DFT results

formula  space group  theory  result  expt.
fergusonite samarium niobate  -  r2SCAN  maximum phonon frequency ω_max at the Gamma point (no NAC) 811 cm⁻¹; position of the strongest Raman peak between 120 and 400 cm⁻¹ 328 cm⁻¹; dS/dΩ of the strongest Raman line within 120–400 cm⁻¹ 243.5 10⁻⁹ per cm and steradian; Raman area ratio A_peak/A_total (strongest peak within 120–400 cm⁻¹ over full spectrum) 19 %; total Raman scattering efficiency in the 120–400 cm⁻¹ range (excluding LO modes) 575.5 10⁻⁹ per cm and steradian  highest zone-centre phonon 808.7 cm⁻¹ (polycrystal, Raman)
LaSmTa2O8  P21  r2SCAN  maximum phonon frequency ω_max at the Gamma point (no NAC) 865 cm⁻¹; dS/dΩ of the strongest Raman line within 120–400 cm⁻¹ 56.1 10⁻⁹ per cm and steradian; Raman area ratio A_peak/A_total (strongest peak within 120–400 cm⁻¹ over full spectrum) 6 %; total Raman scattering efficiency in the 120–400 cm⁻¹ range (excluding LO modes) 402.0 10⁻⁹ per cm and steradian  -
2H-YCuO2  P63/mmc  r²SCAN+U  maximum phonon frequency ω_max at the Gamma point (no NAC) 726 cm⁻¹; IR intensity ratio I_max/ΣI 63 %; integrated intensity of the strongest infrared band 1441 km/mol per formula unit; volume-normalized sum of all IR mode intensities 37.15 km/mol per Å³; ν (strongest IR line) 327 cm⁻¹  -
Cu3PdO4  Cmmm  r²SCAN+U  maximum phonon frequency ω_max at the Gamma point (no NAC) 651 cm⁻¹  -
cubic Co₄B₆O₁₃  I4̄3m  PBEsol+U  maximum phonon frequency ω_max at the Gamma point (no NAC) 1061 cm⁻¹; ν (strongest IR line) 917 cm⁻¹; IR intensity ratio I_max/ΣI 60 %; integrated intensity of the strongest infrared band 11865 km/mol per formula unit; volume-normalized sum of all IR mode intensities 95.02 km/mol per Å³  -
tetragonal CaPr₂ErZn₂  P4/mmm  r2SCAN  maximum phonon frequency ω_max at the Gamma point (no NAC) 136 cm⁻¹; lowest optic-mode frequency ω_opt,min 51 cm⁻¹; vibrational frequency of calcium moving in phase with its own copies 95 cm⁻¹  -
orthorhombic CrAl₄Si₂  Cmcm  r2SCAN  maximum phonon frequency ω_max at the Gamma point (no NAC) 474 cm⁻¹; lowest optic-mode frequency ω_opt,min -30 cm⁻¹  -
tetragonal CuMg₃O₄  I4/mmm  r²SCAN+U  maximum phonon frequency ω_max at the Gamma point (no NAC) 540 cm⁻¹; IR intensity ratio I_max/ΣI 44 %; integrated intensity of the strongest infrared band 2151 km/mol per formula unit; volume-normalized sum of all IR mode intensities 65.54 km/mol per Å³; ν (strongest IR line) 422 cm⁻¹  -
orthorhombic YGaPb₈  Cmmm  r2SCAN  maximum phonon frequency ω_max at the Gamma point (no NAC) 132 cm⁻¹; lowest optic-mode frequency ω_opt,min -14 cm⁻¹  -
tetragonal CeTiO₄  I4₁/amd  r²SCAN+U  maximum phonon frequency ω_max at the Gamma point (no NAC) 832 cm⁻¹; IR intensity ratio I_max/ΣI 46 %; integrated intensity of the strongest infrared band 4510 km/mol per formula unit; volume-normalized sum of all IR mode intensities 115.09 km/mol per Å³; ν (strongest IR line) 620 cm⁻¹  -
cubic Ba₂CuNbO₆  Fm3̄m  r²SCAN+U  maximum phonon frequency ω_max at the Gamma point (no NAC) 732 cm⁻¹; IR intensity ratio I_max/ΣI 62 %; integrated intensity of the strongest infrared band 12182 km/mol per formula unit; volume-normalized sum of all IR mode intensities 148.65 km/mol per Å³; ν (strongest IR line) 240 cm⁻¹  -
scheelite-type thallium(I) perrhenate  -  r²SCAN+rVV10  maximum phonon frequency ω_max at the Gamma point (no NAC) 985 cm⁻¹; position of the strongest Raman peak between 120 and 400 cm⁻¹ 339 cm⁻¹; dS/dΩ of the strongest Raman line within 120–400 cm⁻¹ 290.1 10⁻⁹ per cm and steradian; Raman area ratio A_peak/A_total (strongest peak within 120–400 cm⁻¹ over full spectrum) 15 %; total Raman scattering efficiency in the 120–400 cm⁻¹ range (excluding LO modes) 580.8 10⁻⁹ per cm and steradian  -
cubic rubidium molybdate (Rb₂MoO₄)  Fd3̄m  r2SCAN  maximum phonon frequency ω_max at the Gamma point (no NAC) 903 cm⁻¹; position of the strongest Raman peak between 120 and 400 cm⁻¹ 310 cm⁻¹; dS/dΩ of the strongest Raman line within 120–400 cm⁻¹ 122.3 10⁻⁹ per cm and steradian; Raman area ratio A_peak/A_total (strongest peak within 120–400 cm⁻¹ over full spectrum) 44 %; total Raman scattering efficiency in the 120–400 cm⁻¹ range (excluding LO modes) 132.6 10⁻⁹ per cm and steradian  -
rhombohedral aluminum arsenite (AlAsO₃)  R3̄  r2SCAN  maximum phonon frequency ω_max at the Gamma point (no NAC) 808 cm⁻¹; position of the strongest Raman peak between 120 and 400 cm⁻¹ 260 cm⁻¹; dS/dΩ of the strongest Raman line within 120–400 cm⁻¹ 99.5 10⁻⁹ per cm and steradian; Raman area ratio A_peak/A_total (strongest peak within 120–400 cm⁻¹ over full spectrum) 23 %; total Raman scattering efficiency in the 120–400 cm⁻¹ range (excluding LO modes) 192.6 10⁻⁹ per cm and steradian  -
tetragonal DyPaNi₂B₈  I4/mmm  r2SCAN  maximum phonon frequency ω_max at the Gamma point (no NAC) 1154 cm⁻¹; lowest optic-mode frequency ω_opt,min 113 cm⁻¹; phonon ω_rms 551 cm⁻¹  -
monoclinic Na₂Pd₅P₃  C2/c  r2SCAN  maximum phonon frequency ω_max at the Gamma point (no NAC) 384 cm⁻¹; lowest optic-mode frequency ω_opt,min -37 cm⁻¹  -
tetragonal Y₂GaPb₅  P4/mmm  r2SCAN  maximum phonon frequency ω_max at the Gamma point (no NAC) 136 cm⁻¹; lowest optic-mode frequency ω_opt,min 37 cm⁻¹; vibrational frequency of yttrium moving in phase with its own copies 100 cm⁻¹  -